Calculated properties

According to DFT (r2SCAN), Ga$_{2}$CaP$_{2}$ (space group P6$_{3}$/mmc) has an electronic permittivity by r2SCAN of 10.39.

When CeO2 (Fm-3m) is measured, the electronic permittivity is 5.31 (single crystal, transmissivity and reflectivity). According to DFT (r2SCAN), ceria (cerium(IV) oxide) has an electronic permittivity by r2SCAN of 6.93.

At the DFT (r2SCAN) level, SrSc2S4 (space group Pnma) shows an electronic permittivity by r2SCAN of 6.46.

According to DFT (r2SCAN), Cu3SI (space group P21) has an electronic permittivity by r2SCAN of 7.68.

At the DFT (r2SCAN) level, BeCd$_{4}$Te$_{5}$ (space group I-4) shows an electronic permittivity by r2SCAN of 7.47.

At the DFT (r2SCAN) level, InSb$_{3}$Se$_{6}$ (space group P2$_{1}$/m) shows an electronic permittivity by r2SCAN of 12.67.

At the DFT (r2SCAN) level, TiNa$_{2}$GeO$_{5}$ (space group P4/nmm) shows an electronic permittivity by r2SCAN of 3.16.

When MoS2 (P63/mmc) is measured, the electronic permittivity is 15.2 (2H, in the basal plane, 298 K, Lorentz oscillator reflectance fit). At the DFT (r2SCAN) level, 2H-molybdenum(IV) sulfide shows an electronic permittivity by r2SCAN of 11.73.